{"compound": "PbHf2O2", "space_group": "I4/mmm", "method": "r2SCAN", "volume [Å³ per atom]": 15.8}
{"compound": "La₂CoZn₄", "space_group": "P4/nmm, no. 129", "method": "r2SCAN", "volume [Å³ per atom]": 19.5}
{"compound": "Be₃SiB₂", "space_group": "P3₁, no. 144", "method": "r2SCAN", "volume [Å³ per atom]": 8.6}
{"compound": "Mg₂Ta₂O₅", "space_group": "P-1, no. 2", "method": "r2SCAN", "volume [Å³ per atom]": 11.2}
{"compound": "VCu", "space_group": "Cmme, no. 67", "method": "r2SCAN", "volume [Å³ per atom]": 12.3}
{"compound": "PdHf₂O₆", "space_group": "P2₁/c, no. 14", "method": "r2SCAN", "volume [Å³ per atom]": 11.4}
{"compound": "Fe₂Ti₂O₇", "space_group": "C2/c, no. 15", "method": "r2SCAN+U", "volume [Å³ per atom]": 10.2}
{"compound": "LaScC₂", "space_group": "Pbam, no. 55", "method": "r2SCAN+rVV10", "volume [Å³ per atom]": 16.6}
{"compound": "Au₅BO₄", "space_group": "P2₁/c, no. 14", "method": "r2SCAN", "volume [Å³ per atom]": 14.7}
{"compound": "KCaAsO4·8H2O", "space_group": "Amm2", "method": "r2SCAN+rVV10", "volume [Å³ per atom]": 9.3}
{"compound": "PrZn₃GaN₄", "space_group": "P2₁/m, no. 11", "system": "spin-unpolarized", "method": "r2SCAN", "volume [Å³ per atom]": 12.7}
{"compound": "FeSi-type CoGe", "method": "r2SCAN", "volume [Å³ per atom]": 12.1}
{"compound": "Zr3PbC2", "space_group": "P63/mmc", "system": "no spin", "method": "r2SCAN", "volume [Å³ per atom]": 16.8}
{"compound": "TiFeZn2", "space_group": "F-43m", "method": "r2SCAN", "volume [Å³ per atom]": 13.9}
{"compound": "D019 Fe3Ge", "space_group": "P63/mmc", "method": "r2SCAN", "volume [Å³ per atom]": 12.3, "observed": "volume = 12.21 Å³/atom (diffraction)"}
{"compound": "ScFe₄Be₈", "space_group": "I4/mmm, no. 139", "method": "r2SCAN", "volume [Å³ per atom]": 9.9}
{"compound": "Co₂GaTaS₆", "space_group": "I-4m2, no. 119", "method": "r2SCAN+rVV10", "volume [Å³ per atom]": 17.1}
{"compound": "GeTeSe₄", "space_group": "P2₁/c, no. 14", "method": "r2SCAN+rVV10", "volume [Å³ per atom]": 31.2}
{"compound": "VCr₂CoAs₃", "space_group": "C2/m, no. 12", "method": "r2SCAN+rVV10", "volume [Å³ per atom]": 15.0}
{"compound": "NiCoIr₂O₆", "space_group": "Pmmm, no. 47", "method": "r2SCAN+U", "volume [Å³ per atom]": 10.4}
{"compound": "CoIr₂S₅", "space_group": "C2/c, no. 15", "method": "r2SCAN+rVV10", "volume [Å³ per atom]": 15.9}
{"compound": "tau-Ti₃Co₂₀B₆", "method": "r2SCAN", "volume [Å³ per atom]": 9.9}
{"compound": "PbLa₃W₄O₁₄", "space_group": "C2/m, no. 12", "method": "r2SCAN+U", "volume [Å³ per atom]": 13.7}
{"compound": "CoNiIr₃In₂", "space_group": "P6₃/mmc, no. 194", "method": "r2SCAN", "volume [Å³ per atom]": 16.6}